Calculated properties

## zincblende ZnSe (space group F-43m), at a pressure of 3 GPa
GGA-PBEsol results
unit-cell edge length a: 5.553 Å
ρ: 5.600 g cm⁻³
nearest-neighbor distance averaged over all atoms: 2.404 Å
shortest Zn–neighbor distance in the first coordination shell: 2.404 Å
maximum first-shell bond length around zinc: 2.404 Å
volume change: -4.058 %
expt.: ZnSe (cubic, F-43m) at ambient pressure: a = 5.667 Å; ZnSe (sphalerite, F-43m) at ambient pressure: density = 5.28 g/cm³

## AlB2-type YB2, uniaxial strain ∥ [11-20]: +2%
r²SCAN results
remark: without LO-TO splitting
highest-frequency Γ mode without LO–TO splitting: 646 cm⁻¹

## Sc3AgN (space group Pm-3m)
GGA-PBEsol results
ρ: 5.073 g cm⁻³
nearest-neighbor distance averaged over all atoms: 2.372 Å
unit-cell edge length a: 4.380 Å
avg. NN distance at the Ag site (12 neighbors): 3.097 Å

## AgPN2 (space group I-42d)
GGA-PBEsol results
elastic stiffness coefficient c13: 165.8 GPa
elastic stiffness coefficient c33: 274.1 GPa
elastic stiffness coefficient c44: 105.1 GPa
Voigt-Reuss-Hill Poisson ratio ν_VRH: 0.317
longitudinal acoustic velocity (polycrystalline average): 6.994 km/s
polycrystalline transverse sound velocity: 3.621 km/s

## half-Heusler TiCoSb
AM05 results
remark: doubtful: the differences between the cells may be largely numerical noise or rounding
lowest optical phonon frequency at Γ (imaginary shown as negative): 243.4 cm⁻¹

## hcp Zn (space group P6_3/mmc), at a pressure of 15 GPa
BLYP results
ab-plane ρ × λ: 10.09 10⁻¹⁶ Ω m²
c-axis resistivity scaling figure of merit (ρ0λ): 7.704 10⁻¹⁶ Ω m²

## K2Te (space group Fm-3m), -2% isotropic strain within the (001) plane
GGA-PBEsol results
theoretical lowest direct band-gap energy E_dir: 2.284 eV

## TiSi2C3 (space group P3m1)
GW (G₀W₀@PBE) results
theoretical energy gap: 1.63 eV

## TiMoC (space group I4_1md)
GGA-PBEsol results
density of states within about 0.2 eV of the Fermi energy: 0.680 states/eV per atom
Hill-averaged shear modulus GH: 83.20 GPa
Hill-averaged Young's modulus: 220.5 GPa
elastic stiffness coefficient c11: 458.3 GPa
elastic stiffness coefficient c12: 142.4 GPa
elastic stiffness coefficient c13: 112.7 GPa

## B1 ScN
GGA-PBE results
Voigt-Reuss-Hill Poisson ratio ν_VRH: 0.190
longitudinal acoustic velocity (polycrystalline average): 9.788 km/s
polycrystalline transverse sound velocity: 6.059 km/s
Debye temperature from elastic constants: 881.9 K
expt.: Debye temperature = 721 K

## anatase TiO2 (space group I41/amd)
GGA-PBE results
remark: doubtful: it includes the strain energy of another functional's geometry
E_f: -3.05 eV atom⁻¹
expt.: formation enthalpy = -938.7 kJ/mol, or -3.243 eV/atom (298 K, NIST-JANAF thermochemical tables)

## cubic ZrC
GGA-PBE results
mean atomic volume: 13.0 Å3/atom
expt.: volume = 12.98 Å³/atom (298 K, diffraction)